{"compound": "Ga1 Nb1 O6 Sr2", "space_group": "#225", "method": "HSE", "calculated lowest direct band-gap energy E_dir [eV]": 4.910, "observed": "Ga1 Nb1 O6 Sr2 (I4/m): band gap = 3.8 eV (powder, diffuse reflectance)"}
{"compound": "ScAlO3", "space_group": "C2/m", "method": "DFT-LDA", "calculated lowest direct band-gap energy E_dir [eV]": 3.992}
{"compound": "diamond (C)", "method": "GW (G0W0 from LDA)", "calculated lowest direct band-gap energy E_dir [eV]": 7.387, "observed": "smallest direct gap = 7.12 eV (diamond, natural diamond, onset of direct absorption, optical absorption)"}
{"compound": "SnCSi2O8", "space_group": "C2", "system": "-1.5% biaxial strain in the (010) plane", "method": "HSE06@PBE", "calculated lowest direct band-gap energy E_dir [eV]": 4.769}
{"compound": "ordered In0.5Ga1.5O3", "space_group": "#8", "system": "biaxially strained by +1.5% in the (010) plane", "method": "GGA-PBE", "calculated lowest direct band-gap energy E_dir [eV]": 1.560, "observed": "In0.5Ga1.5O3 (alloy, monoclinic beta-Ga2O3 type (dominant), C2/m): band gap = 4.55 eV (film)"}
{"compound": "La3YO6", "space_group": "P3m1", "system": "+1% biaxial strain in the (0001) plane, other dimensions held", "method": "HSEsol", "calculated lowest direct band-gap energy E_dir [eV]": 5.417}
{"compound": "β-Ge3N4", "method": "HSE", "calculated lowest direct band-gap energy E_dir [eV]": 3.642}
{"compound": "Al5 As2 In1 Sb4", "space_group": "#156", "system": "at the lattice parameters of InGa5As2Sb4", "method": "r²SCAN", "calculated lowest direct band-gap energy E_dir [eV]": 0.749}